First-principles data

MgGa2SeS2Te in #1
functional: PBEsol+D3(BJ)
remark: doubtful: it includes the strain energy of another functional's geometry
formation energy from the elements: -0.75 eV/atom

KLiGeCl6 in #216
functional: DFT-HSE06
formation energy from the elements: -1.29 eV/atom

Ta2V2GeSi in P4mm
functional: SevenNet-0 (machine-learned potential)
formation energy from the elements: -0.51 eV/atom

BeMg3S3Se in #160
functional: DFT-r2SCAN
formation energy from the elements: -1.40 eV/atom

PdCu2Ag in #123
functional: DFT-HSE06
remark: doubtful: it includes the strain energy of another functional's geometry
formation energy from the elements: -0.11 eV/atom

La3ZnCd in #63
functional: WC
formation energy from the elements: -0.18 eV/atom

In3S2 in #166
functional: PET-OMat-S (machine-learned potential)
formation energy from the elements: -0.39 eV/atom

TaCo3 in #139
functional: MACE-MPA-0 (machine-learned potential)
formation energy from the elements: -0.13 eV/atom

Li2MgHgN2 in #160
functional: PET-OMat-S (machine-learned potential)
formation energy from the elements: -0.17 eV/atom

Ti2PtAl3 in #166
functional: TM
formation energy from the elements: -0.66 eV/atom

Ti3GeO8 in #47
functional: DFT-HSE06
formation energy from the elements: -2.81 eV/atom

KNa3SiCN4 in #8
functional: DFT (LDA)
remark: doubtful: it includes the strain energy of another functional's geometry
formation energy from the elements: -0.44 eV/atom

V2AlC (vanadium aluminium carbide) in #166
functional: DFT-PBEsol
formation energy from the elements: -0.49 eV/atom
measured: V2AlC (P63/mmc): formation enthalpy = -188 kJ/mol, or -0.488 eV per atom (give or take 0.037, at 298 K, from a reaction's equilibrium temperature)

KCaBN2 in #119
functional: DFT (LDA)
formation energy from the elements: -0.88 eV/atom

PdAuO2 in #166
functional: DFT-PBEsol
formation energy from the elements: 0.11 eV/atom

TiCuZnAl in F-43m
functional: DFT-HSE06
formation energy from the elements: -0.17 eV/atom

HfNbCN in #187
functional: DFT-r2SCAN
formation energy from the elements: -1.19 eV/atom

Ge2SnN4 in #160
functional: PET-MAD-S 1.6 (machine-learned potential)
formation energy from the elements: 0.03 eV/atom

Zr2AuZn in #65
functional: DFT-r2SCAN
formation energy from the elements: -0.40 eV/atom

KInH2 in #63
functional: SG4
formation energy from the elements: -0.08 eV/atom

LaLu2In in #123
functional: DFT-HSE06
formation energy from the elements: -0.28 eV/atom

Zr2NbCN in #5
functional: DFT-PBEsol
formation energy from the elements: -1.08 eV/atom

HfTiN2Br2 in #10
functional: DFT (LDA)
remark: doubtful: it includes the strain energy of another functional's geometry
formation energy from the elements: -1.90 eV/atom

BaCaPBr in #160
functional: DFT-r2SCAN
formation energy from the elements: -1.84 eV/atom